Computed values

r2SCAN predicts that chalcopyrite zinc silicon arsenide has a static ε_r of 12.6.
r2SCAN gives MgIn2Cl4 (space group C2/m) (remark: doubtful: it includes the strain energy of another functional's geometry) a heat of formation of -1.47 eV per atom.
r2SCAN+D3(BJ) predicts that CsK₃H₄ (space group #139) has a directionally averaged hole effective mass (harmonic mean) of 0.912 m0.
r2SCAN+D3(BJ)-ATM gives Rb₃Na₂I₅ (space group #71) an average electron effective mass of 0.31 m0.
PBEsol gives SrInAlGe₂ (space group #156) a C33 of 82.83 GPa, a C44 of 25.17 GPa, a direction-averaged Drude plasma frequency of 2.064 eV, a Drude ħω_p (c-axis component) of 1.515 eV, a ρ_0λ averaged over transport directions of 67.49 10⁻¹⁶ Ω m² and a resistivity–mean free path product in the basal plane of 57.38 10⁻¹⁶ Ω m².
HSE06 predicts that LiLu₂O₃H (space group #71) (constrained to the LiLa₂O₃H lattice) has a calculated lowest direct bandgap of 4.227 eV.
PBEsol predicts that Nb4CN (space group P-3m1) has an average volume per atom of 13.6 Å³/atom.
MACE-MPA-0 (machine-learned potential) predicts that La₃YO (space group #221) has an isotropic shear modulus μ (Hill approximation) of 31.25 GPa, an E_Hill of 78.67 GPa, a C11 of 80.79 GPa, a C12 of 41.03 GPa, a C44 of 42.33 GPa and a largest normal-mode wavenumber at the simulation cell's Brillouin-zone center of 262.7 cm^-1.
HSE06 predicts that Ti₆AgIn (space group #200) has an isotropic shear modulus μ (Hill approximation) of 77.79 GPa, an E_Hill of 193.4 GPa, a C11 of 244.7 GPa, a C12 of 65.75 GPa, a C44 of 70.84 GPa and a largest normal-mode wavenumber at the simulation cell's Brillouin-zone center of 341.4 cm^-1.
LDA predicts that TiAuZn₄ (space group #191) has an average volume per atom of 14.2 Å³/atom.
WC gives wurtzite magnesium selenide (space group #186) (-1.2% (101̄0) biaxial strain) an average volume per atom of 25.9 Å³/atom.
LDA gives scandium aluminate (space group #161) a directionally averaged hole effective mass (harmonic mean) of 1.110 m0.
r2SCAN predicts that LaAgO₃ (space group #40) has a heat of formation of -1.99 eV per atom.
r2SCAN+D3(BJ)-ATM predicts that SnGeSiO₆ (space group #149) has a heat of formation of -2.22 eV per atom.
PBEsol gives Au₂SnGeBr₆ (space group #148) an average volume per atom of 29.6 Å³/atom.
r2SCAN gives Sr₂ZnCdO₂S₂ (space group #8) an avg. NN distance at the S site (2 neighbors) of 2.503 angstrom.
PET-OMAD-S (machine-learned potential) predicts that AlB₄N₅ (space group #82) has an isotropic shear modulus μ (Hill approximation) of 253.8 GPa, an E_Hill of 602.0 GPa, a C11 of 613.4 GPa, a C12 of 142.1 GPa, a C13 of 192.2 GPa and a C33 of 595.5 GPa.
HSE06 gives SbNO (space group #9) a calculated bandgap of 2.75 eV.
r2SCAN gives LiAuH₂ (space group #166) (ε_[112̄0] = -3%, uniaxial) a softest optical mode frequency at q = 0 (negative if unstable) of 216.4 cm^-1.
r2SCAN+SOC gives BeGaB (space group F-43m) an average volume per atom of 10.3 Å³/atom.
PBEsol predicts that Sc₆Si₂Te₃Se (space group #5) (remark: doubtful: it relaxed to a cell whose proportions differ from the given one's by over 8%) has an isotropic aggregate V_P of 5.265 km s⁻¹, an isotropic aggregate V_S of 3.054 km s⁻¹ and a Debye temperature from elastic constants of 359.4 K.
PET-OMAD-S (machine-learned potential) predicts that Ga₄AlAs₅ (space group #82) (remark: without LO-TO splitting) has a top zone-centre optical mode of 336 cm^-1.
HSE06+BSE gives alpha-cristobalite silicon dioxide (+1% (100) biaxial strain) a binding energy of the first direct exciton of 1.346 eV and a BSE refractive index at 589 nm of 1.536. Experiment gives unstrained SiO2 (α-cristobalite, P41212) a refractive index of 1.484 (at 589.2 nm). Experiment gives unstrained SiO2 (α-quartz, P3121) an exciton binding energy of 0.6 eV (single crystal, approximate, absorption edge minus first exciton peak).
OFR2 gives CaCo₂GeP (space group #107) (remark: doubtful: it includes the strain energy of another functional's geometry) a heat of formation of -0.70 eV per atom.
r2SCAN predicts that yttrium monosilicide (space group #63) (constrained to the LuSi lattice) (remark: without LO-TO splitting) has a top zone-centre optical mode of 391 cm^-1.
r2SCAN predicts that ilmenite-type magnesium metatitanate (ε_[0001] = -3%, uniaxial) has a softest optical mode frequency at q = 0 (negative if unstable) of 236.4 cm^-1, a mean κ_lat (T = 300 K) of 14.47 W m-1 K-1, a phonon thermal conductivity κ_ph in the plane normal to c at 300 K of 14.87 W m-1 K-1, a lattice thermal conductivity parallel to c (300 K) of 13.67 W m-1 K-1 and an isotropic average of the lattice thermal conductivity tensor at 300 K in the absence of isotopic disorder of 14.64 W m-1 K-1. In the lab, unstrained MgTiO3 (R-3) shows a thermal conductivity of 6.7 W/(m K) (ceramic, 298 K, 1.7% porosity).
LDA predicts that Sn₄SiGe₅ (space group #44) has a density of states within about 0.4 eV of the Fermi energy of 0.115 states/eV per atom.
HSE06 predicts that Mg₃CdTe₄ (space group #215) (P = 1 GPa) has a calculated bandgap of 2.80 eV. In the lab, Mg3CdTe4 (alloy, F-43m) shows a band gap of 2.8 eV (film).
HSE06 gives Mn₄Ru₂Al₃Ga₃ (space group #139) (remark: doubtful: it relaxed to a cell whose proportions differ from the given one's by over 8%) a density of states within about 0.4 eV of the Fermi energy of 0.289 states/eV per atom, a spin polarization P close to the Fermi level of -44.81 % and a max. atomic spin moment m_s of 4.029 μ_B.
vdW-DF2 predicts that NiAs-type titanium(II) sulfide (ε_[11̄00] = -3.6%, uniaxial) (remark: without LO-TO splitting) has a top zone-centre optical mode of 305 cm^-1.
r2SCAN predicts that PbBiO₂F (space group #11) (ε_[001] = -1.5%, uniaxial) has a softest optical mode frequency at q = 0 (negative if unstable) of 49.94 cm^-1, an average high-frequency dielectric constant of 4.634 and a static refractive index n(0) averaged over directions of 2.153.
PBEsol gives BaSrLa4Mg2O10 (space group I422) a C33 of 199.9 GPa, a C44 of 56.44 GPa, a polycrystalline Poisson's ratio ν (Hill average) of 0.282, an isotropic aggregate V_P of 5.538 km s⁻¹, an isotropic aggregate V_S of 3.053 km s⁻¹ and a Debye temperature from elastic constants of 412.2 K.